| Crystal | Symmetry | Case | Theory | Cell volume per atom [Å^3/atom] | experimental value |
|---|---|---|---|---|---|
| CaYIr₄ | F4̄3m | +3% equibiaxial strain in (001) | OFR2 | 18.1 | - |
| HfTi2O | Cmmm | - | MACE-MPA-0 (machine-learned potential) | 14.6 | - |
| KAsF₆ | R3̄ | ε_[0001] = +1.5%, uniaxial | DFT (PBEsol) | 14.7 | unstrained KAsF6 (R-3): volume 14.17 Å³/atom (291 K, diffraction) |
| BaAu2GaGe | I-4m2 | -1.5% biaxial strain in the (110) plane | SevenNet-0 (machine-learned potential) | 23.8 | - |
| K₂SnSe₃ | P1̄ | -1.5% equibiaxial strain in (001) | PET-OMAD-S (machine-learned potential) | 32.2 | - |
| TaTiN₂ | P31m | - | vdW-DF-cx | 10.9 | - |
| ordered Mg₀.₄Cd₀.₆S | R3m | +1.5% equibiaxial strain in (0001) | r2SCAN meta-GGA | 24.7 | - |
| Tl₂HgSiSe₄ | I4̄2m | - | PBEsol+U | 31.2 | - |
| PbSi2CGe2 | Imm2 | - | DFT (PBEsol) | 21.0 | - |
| ScSb₂ | I4/mcm | - | DFT (PBEsol) | 23.9 | - |
| Ge₂SiC | P4̄m2 | at 12 GPa | DFT (PBEsol) | 14.9 | - |
| Ag₂InBS₄ | I4̄ | +3% equibiaxial strain in (001) | DFT (PBEsol) | 19.9 | - |